compound & space group & case & functional & calculated direct gap Eg,dir [eV] & measured \\
\hline
rhombohedral Br3 Sb1 & R-3 & - & r²SCAN+D3(BJ) & 2.897 & - \\
monoclinic Bi1 Sb1 Se2 Te1 & P2/m & isolated sheet, 2-layer slab & HSE06@PBE & 0.926 & bulk Bi1 Sb1 Se2 Te1 (tetradymite solid solution, R-3m): band gap = 0.3 eV (77 K, scanning tunneling spectroscopy) \\
hexagonal N2 Nb1 S1 Y1 & P-6m2 & (11-20) surface, t_film = 5.5 Å & PBE & 1.115 & - \\
wurtzite BP & - & - & HSE06 & 3.657 & BP (F-43m): smallest direct gap = 4.25 eV (film, photo- and electroreflectance) \\
tetragonal Bi1 Cu1 O1 Se1 & P4/nmm & - & HSEsol & 1.115 & - \\
trigonal Al2 As2 Ga1 Sb1 & P3m1 & (11-20) surface, t_film = 8.4 Å & HSEsol & 1.868 & - \\
rhombohedral C1 Ge3 & R3m & (11-20) surface, t_film = 3.6 Å & PBEsol & 0.735 & - \\
tetragonal Pb1 S4 W1 & I41/a & (001) surface, t_film = 15.5 Å & r2SCAN & 1.129 & - \\
tetragonal ordered Sr0.5Ca0.5TiO3 & I-42m & (100) surface, t_film = 8.1 Å & HSE06 & 4.042 & - \\
monoclinic Bi1 S1 Sb1 Te2 & Pm & (010) surface, t_film = 14.7 Å & LDA & 0.458 & - \\
rhombohedral B3 In1 P2 Sb2 & R3m & (11-20) surface, t_film = 3.7 Å & r2SCAN & 1.471 & - \\
orthorhombic S1 Se1 Sn1 & Imma & (110) surface, t_film = 8.0 Å & r2SCAN & 1.001 & - \\